When Ba$_2$H$_2$Se (I4/mmm) is calculated with PBEsol, the cell volume per atom is 23.3 Å³/atom.

We ran GAM on Cd$_2$MgTe$_3$ (P3m1) and found that its cell volume per atom is 37.5 Å³/atom.

When Ag$_2$GeS$_2$Se$_2$Zn (Fmm2) is calculated with PET-OMAD-S (machine-learned potential), the bulk modulus K is 62 GPa.

We ran r2SCAN on Al$_2$InN$_3$ (I$\bar{4}$m2) (under uniaxial strain of -3% in the [110] direction) (remark: without LO-TO splitting) and found that its highest optical phonon frequency at Γ is 753 1/cm.

When CaRhPtO6 (P312) is calculated with r2SCAN (remark: without LO-TO splitting), the highest optical phonon frequency at Γ is 650 1/cm.

We ran HSE06 on Cd$_2$MgO$_4$Zn (R3m) and found that its min. optical phonon freq. at Γ (imag. as negative) is 38.11 1/cm.

In experiments on FeSb2 (Pnnm), the volume is 20.32 Å³/atom (diffraction). We ran r2SCAN on FeSb$_2$ (Pnnm) and found that its cell volume per atom is 19.8 Å³/atom.

When Au$_2$BeBrI$_3$ (Cm) is calculated with SevenNet-l3i5 (machine-learned potential) (remark: without LO-TO splitting), the highest optical phonon frequency at Γ is 559 1/cm.

We ran GW (G0W0 from PBEsol) on Ag$_2$HfI$_6$ (R$\bar{3}$) and found that its calculated E$_{gap}$ is 2.54 eV.

When NbSe$_4$Ti (P2/m) ((001) in-plane biaxial strain of -1%) is calculated with HSE06+D3(BJ), the density of states within about 0.2 eV of the Fermi energy is 0.355 states/eV per atom, the total energy per atom referenced to zero strain is 2.177 meV/atom and the half-trace of the in-plane stress tensor (compression negative) is -1.716 GPa.

We ran optB88-vdW on Ga$_5$InP$_5$Sb (P3m1) ((0001) in-plane biaxial strain of -1.2%) (remark: doubtful: the gap is so narrow that the bands may be crossed or inverted) and found that its calculated smallest direct gap is 0.085 eV.

When CdHg$_3$Se$_3$Te (Cm) is calculated with LDA, the enthalpy of formation is -0.26 eV/atom.